Simulation summary

Calculations on cubic Ni4TiSiO8 in No. 216 with LDA yield a total magnetic moment per atom of 0.6 μB/atom.
With LDA, we obtain for tetragonal Ba2YBiO6 in No. 123 (ordering with P4/mmm symmetry, 67% of pairs unlike) a theoretical E_gap of 0.3 eV.
Calculations on alpha-RuP4 with PET-MAD-S 1.6 (machine-learned potential) yield an average volume per atom of 16 Å^3/atom. When RuP4 (P-1) is measured, the volume is 15.44 Å³/atom (diffraction).
Calculations on La2LuAlO6 in C2/m (-3.6% uniaxial strain along [010]) with PBEsol (remark: doubtful) yield an orientationally averaged effective hole mass (harmonic average) of 1.234 mₑ.
With PBEsol, we obtain for orthorhombic SiGe in No. 40 (uniaxially strained by +1.6% along [100]) an elastic strain energy of 2.372 meV per atom and a σ_uniaxial (tensile > 0) of 2.195 GPa.
With LDA, we obtain for W3ReS4Se4 in P3m1 an average DOS within approximately ±0.4 eV of the Fermi level of 0.233 states/eV per atom.
Calculations on orthorhombic CrFePt2Ni4 in No. 47 with LDA yield a crystallographic density D_x of 13.12 g/cc, an average nearest-neighbor distance of 2.530 Å, a cell length a of 3.574 Å, a length of lattice vector b of 3.602 Å, a lattice constant c of 7.205 Å and a mean Cr-site bond distance (CN = 12) of 2.535 Å.
Calculations on a nanosheet of WSSe with PBEsol yield a lowest zone-centre optic mode frequency (negative when imaginary) of 202.3 1/cm.
Calculations on cubic K2VPO6 in No. 225 (under an applied pressure of 9 GPa) with PBE yield a cell length a of 7.305 Å, a crystallographic density D_x of 4.363 g/cc, an average nearest-neighbor distance of 1.924 Å and a mean P-site bond distance (CN = 6) of 1.736 Å.
With PBEsol, we obtain for tetragonal SrPbRu2O6 in No. 121 (+2% equibiaxial strain in (110)) a cell length a of 5.506 Å, a lattice constant c of 8.099 Å, a crystallographic density D_x of 8.024 g/cc, an average nearest-neighbor distance of 2.094 Å, a shortest O–X distance (X in the first shell) of 1.953 Å and a largest O–ligand distance in the first coordination shell of 2.028 Å.
With PBEsol, we obtain for hexagonal K3Mo2O7I in No. 194 a lowest zone-centre optic mode frequency (negative when imaginary) of 14.65 1/cm, an average ε_∞ of 3.147, a mean long-wavelength refractive index of 1.774 and an optical birefringence (extraordinary minus ordinary) of 0.015.
With MACE-MPA-0 (machine-learned potential), we obtain for RhNi2 in P-3m1 a lowest zone-centre optic mode frequency (negative when imaginary) of 107.9 1/cm.